CsGeB3O7 (Pna21): theory against experiment

Band gap. Calculations give 6.45 eV with r2SCANh, on the r2SCAN structure, 4.83 eV with vdW-DF-cx, 6.51 eV with r2SCANh, 6.64 eV with HSE, 4.85 eV with revTPSS, 8.32 eV with G0W0 from r2SCAN, plus r2SCAN's shift by spin-orbit coupling, on the r2SCAN structure, 5.34 eV with LAK, 7.40 eV with PBE0, 7.48 eV with PBE0, on the r2SCAN structure, 5.52 eV with r²SCAN, 4.51 eV with revPBE, 4.71 eV with GGA-PBEsol, 4.88 eV with DFT-LDA and 7.85 eV with r2SCAN0, on the r2SCAN structure. Measurements give 5.76 eV.

Volume. Calculations give 13.66 Å³/atom with r2SCAN0, 15.64 Å³/atom with revPBE, 15.46 Å³/atom with BLYP, 14.66 Å³/atom with GGA-PBE, 13.77 Å³/atom with GGA-PBEsol, 14.22 Å³/atom with PBE0, 14.22 Å³/atom with HSE, 13.78 Å³/atom with rVV10, 14.67 Å³/atom with BEEF-vdW, 13.67 Å³/atom with SCAN, 13.65 Å³/atom with vdW-DF-cx, 12.94 Å³/atom with DFT-LDA, 13.8 Å³/atom with r²SCAN and 13.38 Å³/atom with r2SCAN+rVV10. Experiment gives 13.69 Å³/atom (293 K, diffraction).